According to EAM (force field), L12 PtPd3 (space group Pm-3m, no. 221) ((001) plane strained biaxially by -3%, remaining dimensions unchanged) has a lowest zone-center optical phonon frequency (negative if imaginary) of 135.9 cm-1.
According to DFT-PBEsol, Ti3CuRh2 (space group P4/mmm) (remark: without LO-TO splitting) has a highest optical phonon frequency at Γ of 250 cm-1.
According to DFT (r2SCAN), HfSnS4 (space group Pnc2) has a crystal density of 5.301 g/cc, a mean nearest-neighbour distance of 2.520 angstrom, a cell parameter a of 6.359 angstrom, a length of lattice vector b of 5.815 angstrom, a c-axis length of 7.208 angstrom and an average distance from Sn to its 6 nearest neighbors of 2.569 angstrom.
According to r²SCAN+D3(BJ), WV2S5Te (space group Cm, no. 8) has a cell volume per atom of 19 Å^3/atom.
At the hybrid DFT (HSE06) level, SrCaCdAsSb (space group Cmc21, no. 36) (uniaxial strain ∥ [100]: +1%) shows a cell parameter a of 4.567 angstrom, a length of lattice vector b of 17.15 angstrom, a c-axis length of 7.603 angstrom, a crystal density of 4.872 g/cc, a mean nearest-neighbour distance of 2.893 angstrom and a shortest Sb–neighbor distance in the first coordination shell of 2.941 angstrom.
At the DFT (r2SCAN) level, CaBiBO4 (space group C2/m, no. 12) (remark: without LO-TO splitting) shows a highest optical phonon frequency at Γ of 1360 cm-1.
According to HSE03, Ir2Cu2Rh (space group C2/m) has a cell volume per atom of 13 Å^3/atom.
According to r²SCAN+D3(BJ)-ATM, Gd2S3-type scandium oxide (space group Pnma, no. 62) has a low-frequency dielectric constant of 28. As measured, Sc2O3 (phase not stated) has a static permittivity of 14 (single crystal, 298 K, 50 Hz to 50 kHz).
At the SOGGA level, Mo2Si3C5 (space group R3m) (+2% biaxial strain in the (0001) plane) shows a cell volume per atom of 11 Å^3/atom.
According to DFT (LDA), yttrium niobate (space group I41/amd, no. 141) has a theoretical E_gap of 4.0 eV. Measurements on YNbO4 (C2/c) find an optical gap of 4.4 eV (at an unstated temperature, from Tauc plots of transmittance, on a single crystal).
At the hybrid DFT (HSE06) level, ordered Ba0.5Ca0.5N6 (space group Pm, no. 6) shows a theoretical E_gap of 5.1 eV.
According to PET-OMat-S (machine-learned potential), InAgSeTe (space group R-3m, no. 166) has a ΔE_f of -0.3 eV per atom.
According to vdW-DF-cx, Mn2AsPSe8 (space group P-1, no. 2) has a density of states within about 0.4 eV of the Fermi energy of 0.373 states/eV per atom, a spin polarisation in the vicinity of the Fermi level of -11.72 % and a maximum local spin moment of 2.623 Bohr magnetons.
According to DFT-PBEsol, ZrTa7 (space group P4/mmm) has a density of states within about 0.2 eV of the Fermi energy of 1.499 states/eV per atom, a Voigt–Reuss–Hill shear modulus of 54.17 GPa, a modulus of elasticity (Hill average) of 148.1 GPa, a C11 of 265.6 GPa, a C12 of 139.4 GPa and a C13 of 156.9 GPa.
At the optB88-vdW level, BaCa2SeO6 (space group R-3, no. 148) ((0001) plane strained biaxially by +2%) shows a lowest zone-center optical phonon frequency (negative if imaginary) of 85.23 cm-1.
At the DFT-PBEsol level, NbZr2C (space group Cmcm, no. 63) shows a cell volume per atom of 16 Å^3/atom.